Simulation summary

crystal & symmetry & system & experimental value & functional & remark & result \\
\hline
ordered SnSe$_{0.2}$Te$_{0.8}$ & #12 & - & - & optB88-vdW & doubtful: it includes the strain energy of another functional's geometry & formation energy -0.35 eV atom⁻¹ \\
TaRu$_{2}$ & #194 & - & - & PET-OMat-S (machine-learned potential) & - & C$_{44}$ 55.67 GPa; Poisson's ratio ν$_{H}$ in the Hill approximation 0.371; longitudinal acoustic velocity (polycrystalline average) 5.033 km s⁻¹; v$_{t}$ (polycrystal) 2.281 km s⁻¹; Θ$_{D}$ (elastic) 308.4 K \\
Si$_{3}$Te$_{4}$ & #166 & - & - & DFT-HSE06 & doubtful: it includes the strain energy of another functional's geometry & formation energy 0.12 eV atom⁻¹ \\
PbSnSe2 & P4/mmm & -1.6% biaxial strain in the (001) plane & - & DFT (LDA) & - & strain energy 7.631 meV atom⁻¹; average in-plane stress (tensile positive) -2.880 GPa \\
MgZn3Se3Te & Cm & - & - & PBEsol+D3 & - & alloy formation enthalpy from the Cm parent compounds Zn$_{4}$Se$_{3}$Te and Mg$_{4}$Se$_{3}$Te 10.87 meV atom⁻¹ \\
CsK2TlCl4 & P2/m & +2.4% biaxial strain in the (001) plane, other dimensions held & - & DFT-r2SCAN & - & ⟨d$_{NN}$⟩ 3.242 Å; shortest center-to-vertex distance in the Tl coordination polyhedron 3.330 Å; maximum distance from Tl to its first-shell neighbors 3.338 Å \\
orthorhombic ZnGeN$_{2}$ & #33 & -1% uniaxial strain along [100] & unstrained ZnGeN2 (Pna21): highest zone-centre phonon 785.9 cm⁻¹ (single crystal, polarized micro-Raman) & DFT-r2SCAN & without LO-TO splitting & highest Γ-point phonon frequency 788 cm^-1 \\
SrCuSi$_{3}$ & #107 & - & - & MACE-MPA-0 (machine-learned potential) & - & arithmetic mean of the Voigt and Reuss shear moduli 37.21 GPa; Hill-averaged Young's modulus 96.78 GPa; C$_{11}$ 113.4 GPa; C$_{12}$ 55.90 GPa; C$_{13}$ 61.50 GPa; C$_{33}$ 151.1 GPa \\